At the HSE06 level, Mg2PdH4 in I4/mmm shows a mean atomic volume of 9.2 Å³ per atom.
At the LAK level, SrSbAsO6 in P312 shows a mean atomic volume of 13.7 Å³ per atom.
At the HSE06 level, Mg2AlNbO6 in Fm-3m shows a mean atomic volume of 10.7 Å³ per atom.
At the r2SCAN+rVV10 level, PdSe2F in C2221 (+3% strain applied along the [100] axis) shows a mean atomic volume of 18.9 Å³ per atom.
According to LAK, Al4NP2As in P-4m2 has a mean atomic volume of 18.2 Å³ per atom.
At the HSE06 level, Mg4ZnSe5 in R3m shows a mean atomic volume of 25.7 Å³ per atom.
According to SevenNet-0 (machine-learned potential), BaMg2P2O8 in R-3 has a mean atomic volume of 12.7 Å³ per atom.
At the MACE-MPA-0 (machine-learned potential) level, MnP-type WP in Pnma (+1% uniaxial strain along [100]) shows a mean atomic volume of 14.7 Å³ per atom. Measurements on unstrained WP (Pnma) find a volume of 14.39 Å³/atom (diffraction).
At the HSEsol level, Ga5N2P2Sb in R3m shows a mean atomic volume of 17.6 Å³ per atom.
At the r²SCAN level, KNaC2N2 in C2/c shows a mean atomic volume of 18.9 Å³ per atom.
According to LDA, MgHgZn2Se4 in P3m1 has a mean atomic volume of 24.3 Å³ per atom.
According to HSE06+D3(BJ), InAlTe3 in C2/m has a mean atomic volume of 31.2 Å³ per atom.
According to r2SCAN+rVV10, CoPt2 in Immm has a mean atomic volume of 13.9 Å³ per atom.
At the rigid-ion Morse (force field) level, Ca2Zr3O8 in C2/m shows a mean atomic volume of 14.6 Å³ per atom.
According to LDA, CsI2 in C2/m (-1% (100) biaxial strain) has a mean atomic volume of 46.8 Å³ per atom.
According to r²SCAN, Ca2NI in P63/mmc has a mean atomic volume of 22.7 Å³ per atom.
At the PET-OMAD-S (machine-learned potential) level, Cu2HgCl3I in P1 shows a mean atomic volume of 25.6 Å³ per atom.
At the MACE-MPA-0 (machine-learned potential) level, Ta2V3C2N3 in P-6m2 shows a mean atomic volume of 10.0 Å³ per atom.
At the PBEsol0+SOC level, CdZn3GeO6 in R3m shows a mean atomic volume of 11.5 Å³ per atom.
According to PBEsol, half-Heusler ZrCoBi has a mean atomic volume of 19.3 Å³ per atom.
At the MACE-MPA-0 (machine-learned potential) level, V4AuC2S in P-6m2 shows a mean atomic volume of 11.8 Å³ per atom.
At the MACE-MPA-0 (machine-learned potential) level, Cd4Se3Te in Cm shows a mean atomic volume of 31.9 Å³ per atom.
According to PET-MAD-S 1.6 (machine-learned potential), In3AlN3As in Pm has a mean atomic volume of 17.5 Å³ per atom.
At the LDA level, Mg3ZnO4 in Cmmm shows a mean atomic volume of 9.2 Å³ per atom.